When ZrNbN2 in I41/amd (+2% biaxial strain in the (001) plane) is calculated with WC, the calculated band gap is 0.0 eV.
We ran B3PW91 on cubic BaCl<sub>2</sub> (under uniaxial strain of +1.5% in the [001] direction, other dimensions fixed) and found that its calculated band gap is 7.2 eV.
When AlAs is calculated with r²SCAN, the calculated band gap is 1.8 eV. In the lab, AlAs (F-43m) shows a band gap of 2.2 eV (zinc blende, 300 K).
We ran GFN1-xTB (tight binding) on SiGe in P3m1 and found that its calculated band gap is 0.2 eV. Experimentally, Si0.5Ge0.5 (alloy, amorphous) has an optical gap of 1.43 eV (film, hydrogenated a-Si,Ge:H, about 50 at.% Ge, magnetron sputtered, Tauc plot).
When ordered Si<sub>0.5</sub>Ge<sub>0.5</sub>C in P-6m2, hexagonal (ε<sub>biax</sub> = -1.5% in the (10-10) plane) is calculated with GFN1-xTB (tight binding), the calculated band gap is 2.0 eV.
When BaSrHf2O6 in P4/mmm (P4/mmm order with 33% unlike pairs) is calculated with GLLB-SC, the calculated band gap is 6.7 eV.
When orthorhombic Bi<sub>2</sub>SiO<sub>5</sub> in Cmc2<sub>1</sub>, orthorhombic is calculated with HSE06@PBE, the calculated band gap is 4.0 eV.
We ran HSE06@PBE on ordered Cd<sub>0.25</sub>Zn<sub>0.75</sub>O in P1, triclinic (P1 chemical order, 42% hetero-pairs) and found that its calculated band gap is 2.0 eV. Experiment gives Cd0.25Zn0.75O (alloy, P63mc) a band gap of 2.46 eV (film, near-band-edge luminescence).